Simulation summary

Compound	Symmetry	Case	Functional	Bulk modulus B [GPa]	lab value
RbMgAs	P4/nmm	-	PBEsol	26	-
YPdSn	P-62m	-	r2SCAN	103	-
NbRh2	Fd-3m	-	PBEsol	262	-
Zr3SnSe8	R-3m	-	rVV10	33	-
Ta2W3CN4	P3m1	-	PBEsol	389	-
Cu2CdSnSeS3	Cm	-	PBEsol	72	-
Ca2AuN	R3m	-	PET-MAD-S 1.6 (machine-learned potential)	62	-
gallium antimonide (GaSb)	-	at 4 GPa	PBEsol	71	GaSb (cubic, F-43m) at ambient pressure: bulk modulus = 56.35 GPa (298 K)
GeO2	P1	-	PBEsol	31	GeO2 (argutite, P42/mnm): bulk modulus = 258 GPa (isothermal)
TiIr	Cmcm	-	PBEsol	248	-
YCuAl	C2/m	-	MACE-MPA-0 (machine-learned potential)	72	-
SrRuRhP2	I-4m2	-	SevenNet-l3i5 (machine-learned potential)	84	-
Cu2GeSSe2	Cmc21	-	MACE-MPA-0 (machine-learned potential)	59	-
TaZrCN	Pmm2	-	PET-OMat-S (machine-learned potential)	257	-
3R-silver gallium oxide	-	-	PBEsol	156	bulk modulus = 169 GPa (3-layer polytype, powder, synchrotron XRD to 9.7 GPa)
Pd2CuIn	P4/mmm	-	PBEsol	163	-
Y2CuZnAs2O2	P-4m2	-	PBEsol	85	-
RbInAsH	P3m1	-	PET-OMat-S (machine-learned potential)	26	-
CaZn3V2O8	R-3m	-	PET-OMat-S (machine-learned potential)	147	-
Cu4Ta3NbO12	C2	-	PBEsol	52	-
Hf3WCN3	Amm2	-	MACE-MPA-0 (machine-learned potential)	278	-
LuZrSbO6	P312	-	PBEsol	155	-
Ti6Rh2Mn3Co	I4mm	-	PBEsol	206	-
La2ZnCu	Amm2	-	PET-OMat-S (machine-learned potential)	43	-